Computed values

| Crystal | Space group | Case | expt. | Theory | Result |
|---|---|---|---|---|---|
| AgZnGaSe3 | Cm | (010) surface | - | the study of adsorption in HSE06+D4 (starting from r2SCAN's structures) | adsorption energy of CO by HSE06+D4 -0.42 eV |
| NaGa2PSe2 | I-4m2, #119 | - | - | r2SCAN+rVV10 | density 4.01 g/cm³; energy above competing phases 52 meV/atom; cohesive energy 3.48 eV/atom |
| BaPtCuAl5 | Imm2, #44 | neutral Ba-site vacancy | - | DFT-r2SCAN | change of the net moment by a vacancy 0.00 μB |
| Cd3ZnTe4 | P-43m, #215 | - | - | HSE06+D3 | computed band gap 1.83 eV |
| Al3PSe2S | Cm, #8 | - | - | r2SCAN+rVV10 | volume 18.8 Å³ per atom |
| Zr2TcRu | Fm-3m, #225 | (331)-oriented surface | - | DFT-r2SCAN | surface energy 2.61 J/m² |
| Ti3Mo3B4 | Amm2, #38 | (131)-oriented surface | - | DFT-r2SCAN | surface energy 3.13 J/m² |
| zincblende copper monobromide | - | - | volume 23.03 Å³/atom (diffraction) | r2SCAN+rVV10 | volume 22.1 Å³ per atom |
| Zr15AlSi16 | C2, #5 | - | - | DFT-r2SCAN | volume 17.5 Å³ per atom |
| Cu2CoF9 | P-3m1 | - | - | DFT-r2SCAN | volume 13.1 Å³ per atom |
| zincblende zinc monosulfide | F-43m, #216 | (110)-oriented surface | ionisation energy 7.5 eV ((110) face, photoemission), electron affinity 3.8 eV ((110) face, photoemission ionisation energy minus band gap) | HSE06, as a correction to r2SCAN+rVV10 | ionisation energy by HSE06 6.76 eV; electron affinity by HSE06 3.33 eV |
| KAu2Cd3 | C2/m | neutral K vacancy, K-rich | - | DFT-r2SCAN | formation energy 1.71 eV |